DFT results

- K2NiF4-type Sr2SnO4 in #139, (100) in-plane biaxial strain of +1.2%: rigid-ion Morse (force field) volume per atom 15.3 Å^3/atom
- NiAg2Hg in #12, (100) in-plane biaxial strain of +0.8%: DFT-PBE a-axis length 9.906 Å, b-axis lattice constant 3.008 Å, c lattice constant 4.778 Å, density 11.54 g/cc, average distance from each atom to its closest neighbor 2.745 Å, smallest first-neighbour distance of mercury 2.823 Å
- CoNi5O6 in #164, (0001) in-plane biaxial strain of +2.4%: SCAN maximum local spin moment 2.588 Bohr magnetons
- NbTiN2 in #160, at the lattice parameters of HfTiN2: r²SCAN+rVV10 density of states N(E) averaged over approximately E_F ± 0.2 eV 0.548 states/eV per atom, average v_F 4.087 10⁵ m/s
- YAgO2 in P63/mmc, +1.2% biaxial strain in the (0001) plane: DFT-PBE (remark: without LO-TO splitting) ω_max(Γ) 618 cm⁻¹
- YGa3 in #221: DFT-PBEsol (remark: doubtful) average v_F 6.530 10⁵ m/s
- Al3InAs4 in #215, uniaxial strain ∥ [110]: +1%: GW (G0W0 from PBE) calculated bandgap energy 1.80 eV
- Bi2OSe2, sheet: HSE06@PBE calculated bandgap energy 1.50 eV
- cubic perovskite BaCrO3 in #221: DFT-r2SCAN (remark: not the ground state) second-order elastic constant C44 137.2 GPa, maximum local spin moment 2.106 Bohr magnetons, Poisson's ratio (Hill) 0.302, isotropic aggregate V_P 6.657 km s⁻¹, transverse acoustic velocity v_T in polycrystalline form 3.547 km s⁻¹, Debye temperature derived from elastic moduli 514.5 K
- InGaO3 in #148: DFT-PBEsol volume per atom 11.4 Å^3/atom [lab value: InGaO3 (P63/mmc): volume = 11.42 Å³/atom (diffraction)]
- hexagonal GaP, (11-20) in-plane biaxial strain of +4.5%: DFT-PBEsol frequency of the lowest Γ-point optical mode (negative values denote imaginary frequencies) 80.36 cm⁻¹
- L12 YAl3: DFT-PBEsol volume per atom 18.8 Å^3/atom
- In6NP3Sb2 in #156: SCAN density of states N(E) averaged over approximately E_F ± 0.4 eV 0.076 states/eV per atom
- FeNiBP in #6: DFT-PBEsol heat of formation -0.19 eV/atom
- CoRh2O4 in #227, (001) in-plane biaxial strain of -2%: DFT-PBEsol volume per atom 10.5 Å^3/atom
- alpha-Ti, (0001) in-plane biaxial strain of +1.5%: DFT (LDA) calculated bandgap energy 0.00 eV [lab value: unstrained Ti (P63/mmc): band gap = 0 eV (a metal, no gap)]
- Si3Ge2Sn in #156, (10-10) in-plane biaxial strain of -2.4%: DFT-PBEsol density of states N(E) averaged over approximately E_F ± 0.2 eV 0.111 states/eV per atom, ΔE vs. the undeformed cell 12.41 meV atom⁻¹, mean biaxial stress (tension positive) -3.658 GPa
- Al4Se3S in #156, at the lattice parameters of Ga4Se3S: DFT (LDA) calculated bandgap energy 0.90 eV
- TaSi in #65: DFT-PBE volume per atom 15.7 Å^3/atom
- K2CuAsCl6 in #225: rSCAN (remark: doubtful: it includes the strain energy of another functional's geometry) heat of formation -1.32 eV/atom
- alpha-Sn, uniaxial strain ∥ [001]: +0.8%: PET-OMAD-S (machine-learned potential) volume per atom 34.9 Å^3/atom [lab value: unstrained Sn (Fd-3m): volume = 34.19 Å³/atom (diffraction)]
- CsK3Cl4 in #166, uniaxial strain ∥ [11-20]: -2.4%: PBE+D3(BJ) calculated bandgap energy 4.89 eV
- L12 Ni3Mn in #221: DFT-PBE volume per atom 11.3 Å^3/atom [lab value: volume = 11.60 Å³/atom (diffraction)]
- BaAlBO3F2 in P-62c, +1.5% uniaxial strain along [0001]: DFT-r2SCAN volume per atom 12.2 Å^3/atom [lab value: unstrained BaAlBO3F2 (P63/m): volume = 12.12 Å³/atom (diffraction)]
- YMn3Nb3Ge6 in #183: DFT-r2SCAN (remark: doubtful: it includes the strain energy of another functional's geometry) heat of formation -0.32 eV/atom
- TaSn in P-6m2: AM05 calculated bandgap energy 0.00 eV
- WSSe, nanosheet: DFT-PBEsol (remark: without LO-TO splitting) ω_max(Γ) 419 cm⁻¹
- IrWO5 in #38, (001) in-plane biaxial strain of -0.8%: MACE-MPA-0 (machine-learned potential) volume per atom 13.5 Å^3/atom
- HfZrSn4S12, sheet, +4% uniaxial strain along a shortest lattice vector, other dimensions held: PBE0@PBE calculated bandgap energy 2.82 eV
- Ni3Cu3Sn2 in R-3m, at 10 GPa: DFT-PBEsol density of states N(E) averaged over approximately E_F ± 0.2 eV 0.439 states/eV per atom
- Ge2SnSiO8 in #71: DFT-PBEsol electron effective mass m* 0.26 m₀
- Ga2SeS in #187, uniaxial strain ∥ [1-100]: -0.8%: PBE+D3(BJ) volume per atom 23.0 Å^3/atom